DFT results

- K<sub>3</sub>Fe<sub>2</sub>Se<sub>4</sub> [Pnma]: r²SCAN+rVV10 calculated band gap 1.31 eV
- Rb<sub>2</sub>LiScF<sub>6</sub> [Fm-3m]: QSGW calculated band gap 14.43 eV
- ZnBeTe<sub>2</sub> [P-4m2]: r²SCAN+rVV10 calculated band gap 2.04 eV
- Ag2CdSnTe3S [Cm]: HSE calculated band gap 0.61 eV
- Dy3NiGaSe7 [P63]: HSE (remark: 4f levels left out) calculated band gap 2.22 eV
- Ca2MgSi2O7 [P-421m]: HSE calculated band gap 6.28 eV [experiment: optical gap 7.0 eV (roughly, between 10 K and room temperature, from the excitation spectra of Eu²⁺)]
- dhcp La: r²SCAN calculated band gap 0.00 eV [experiment: band gap 0 eV (a metal, no gap)]
- beta-GaN: HSE calculated band gap 2.97 eV [experiment: band gap 3.3 eV (cubic)]
- SrYScTe4 [P2/m]: HSE calculated band gap 1.08 eV
- Sc<sub>3</sub>Ir<sub>2</sub> [I4/mcm]: r²SCAN calculated band gap 0.00 eV
- MgHgTe2 [I-42d]: r²SCAN+rVV10 calculated band gap 1.26 eV
- SrP<sub>2</sub> [Pna2<sub>1</sub>]: HSE calculated band gap 1.81 eV [experiment: SrP2 (P21/c): band gap 1.3 eV (UV-vis spectroscopy)]